First-principles data

compound & space group & system & theory & remark & volume [Å^3/atom] & expt. \\
\hline
ordered MoSe$_{0.5}$Te$_{1.5}$ & P3m1, trigonal & - & PBE+D3(BJ) & - & 23.0 & - \\
CuSbF$_4$ & Cmmm, orthorhombic & - & PBEsol & - & 14.7 & - \\
LiAgCl2 & R-3m & +0.8% uniaxial strain along [1-100] & PBEsol & - & 18.5 & - \\
rutile NbO2 & P42/mnm & - & PBEsol & - & 11.7 & NbO2 (I41/a): volume = 11.72 Å³/atom (diffraction) \\
Ta2O5 & Cmmm & +2% biaxial strain in the (100) plane & PBEsol & - & 14.2 & unstrained Ta2O5 (Pmmm): volume = 12.73 Å³/atom (diffraction) \\
CuBiTe$_2$ & Pnma, orthorhombic & - & PBEsol & - & 29.1 & - \\
FeCoNi & I4mm, tetragonal & at 8 GPa & MACE-MPA-0 (machine-learned potential) & - & 10.8 & - \\
TiO$_2$ & P4$_2$/nmc, tetragonal & - & WC & - & 9.7 & TiO2 (P42/mnm): volume = 10.38 Å³/atom (diffraction) \\
ordered Hf$_{0.25}$Zr$_{0.75}$O$_2$ & P-4m2, tetragonal & - & MACE-MPA-0 (machine-learned potential) & - & 11.6 & - \\
Sr$_2$CdSn$_3$O$_9$ & P4/mmm, tetragonal & at 4.5 GPa & PBEsol & - & 12.9 & - \\
CeC$_3$O$_6$H$_3$ & R3m, rhombohedral & +2% biaxial strain in the (0001) plane & MACE-MPA-0 (machine-learned potential) & - & 10.9 & unstrained CeC3O6H3 (R3m): volume = 10.49 Å³/atom (296 K, diffraction) \\
RbNb$_2$O$_5$ & Cmmm, orthorhombic & -1.5% biaxial strain in the (001) plane & PET-MAD-S 1.6 (machine-learned potential) & - & 12.5 & - \\
hcp Re & P6$_3$/mmc, hexagonal & +1.6% uniaxial strain along [1-100] & r2SCAN & - & 14.8 & unstrained Re (P63/mmc): volume = 14.71 Å³/atom (diffraction) \\
BiMnO$_3$ & R3, rhombohedral & - & MACE-MPA-0 (machine-learned potential) & not the ground state; doubtful & 12.8 & - \\
VRh$_2$Sn & I4/mmm, tetragonal & - & PBEsol & - & 14.8 & volume = 15.04 Å³/atom (diffraction) \\
Al2PAs & Cm & - & GFN1-xTB (tight binding) & - & 21.4 & - \\
FeCoNi$_2$ & F-43m, cubic & at 6 GPa & PBE & - & 10.9 & - \\
ordered In$_{0.4}$Al$_{0.6}$As & C2, monoclinic & - & PBEsol & - & 24.8 & - \\
HfSi5C6 & P3m1 & - & PBE & - & 11.4 & - \\
LiNbO3-type ZnSnO$_3$ & - & - & MACE-MPA-0 (machine-learned potential) & - & 11.7 & - \\
NaScSn$_2$O$_6$ & I-42m, tetragonal & - & PBE & - & 12.5 & - \\
In$_2$GaPSb$_2$ & I-4m2, tetragonal & - & r2SCAN & - & 29.8 & - \\
purple gold (AuAl$_2$) & - & - & WC & - & 18.4 & volume = 18.00 Å³/atom (diffraction) \\
FeF$_2$ & P4$_2$/mnm, tetragonal & - & PBEsol & - & 11.8 & volume = 12.17 Å³/atom (diffraction) \\